Computed values

| crystal | symmetry | case | method | result | experiment |
|---|---|---|---|---|---|
| CaLi2Rb2Se4Zn | C222, no. 21 | - | GW (G₀W₀@r2SCAN) | theoretical smallest direct gap 4.043 eV | - |
| Ti4Pt4Pb3Si | Amm2 | on the lattice of Ti4Pt4Ge3Si | rev-vdW-DF2 | theoretical smallest direct gap 0.830 eV | - |
| Ba2H2S | P-3m1, no. 164 | pressure: 1.5 GPa | DD-r2SCANH | theoretical smallest direct gap 4.258 eV | - |
| 2H-AlCuO2 | - | pressure: 4 GPa | DD-RSH-CAM | theoretical smallest direct gap 5.040 eV | - |
| potassium strontium antimonide KSrSb | F-43m, no. 216 | - | RS-DDH | theoretical smallest direct gap 2.357 eV | - |
| SSeZr | P3m1, no. 156 | biaxially strained by +1% in the (0001) plane | LDA | theoretical smallest direct gap 1.045 eV | - |
| cadmium gallium bismuth oxide Cd2GaBiO6 | R3, no. 146 | in the Cd2AlBiO6 lattice | MS1 | theoretical smallest direct gap 0.651 eV | - |
| Y2In2GaN5 | R-3m | - | HSE06 | theoretical smallest direct gap 2.451 eV | - |
| AsCdSe3 | R-3, no. 148 | - | HSE06+D3(BJ) | theoretical smallest direct gap 2.010 eV; hole mass (harmonic mean over directions) 0.612 m_e | - |
| barium magnesium phosphide BaMg2P2 | I4/mmm, no. 139 | - | DD-PBE0 | theoretical smallest direct gap 1.888 eV | - |
| Br4GeK2 | C2/m, no. 12 | in the K2SnBr4 lattice | HSE06 | theoretical smallest direct gap 3.290 eV | - |
| Cl | P2_1/c, no. 14 | pressure: 3 GPa | TASK | theoretical smallest direct gap 2.580 eV | - |
| molybdenum oxide MoO3 | P6_3, no. 173 | - | B1WC | theoretical smallest direct gap 3.904 eV | MoO3 (orthorhombic alpha-MoO3, Pnma): smallest direct gap = 3.2 eV (nanostructure, diffuse reflectance spectroscopy) |
| lithium tantalum oxide Li7TaO6 | R3, no. 146 | (11-20) in-plane biaxial strain of -2.25%, no out-of-plane cell relaxation | HSE06 | theoretical smallest direct gap 6.428 eV | - |
| B3 AlP | - | biaxially strained by -1.6% in the (111) plane | HSE06 | theoretical smallest direct gap 4.263 eV | unstrained AlP (zincblende, F-43m): smallest direct gap = 3.62 eV (300 K, excitonic gap, photoluminescence) |
| PbSeTe3Zn3 | Pmm2, no. 25 | in the PbCd3SeTe3 lattice | PBEsol | theoretical smallest direct gap 1.295 eV | - |
| Ge3Si | R3m | - | PBEsol | theoretical smallest direct gap 0.340 eV | - |
| SiS | Cmc21 | +3% biaxial strain in the (010) plane, other dimensions held | r2SCAN+D3(BJ) | theoretical smallest direct gap 0.271 eV | - |
| Ca5TeSe4 | Immm | at 1 GPa | TPSSh | theoretical smallest direct gap 2.559 eV | - |
| Sc4In2GaN7 | R3m | - | PBEsol | theoretical smallest direct gap 1.567 eV | - |
| HI2K | C2/c, no. 15 | - | PBEsol | theoretical smallest direct gap 4.008 eV | - |
| PbSe3Te2Zn4 | Cm, no. 8 | in the PbCd4Te2Se3 lattice | HSEsol+SOC | theoretical smallest direct gap 1.794 eV | - |
| barium tantalum oxide Ba3Ta2O8 | R-3m, no. 166 | - | DD-RSH-CAM | theoretical smallest direct gap 7.713 eV | - |
| scandium indium nitride ScInN2 | P4/nmm, no. 129 | biaxially strained by +0.75% in the (001) plane | TPSSh | theoretical smallest direct gap 1.364 eV | - |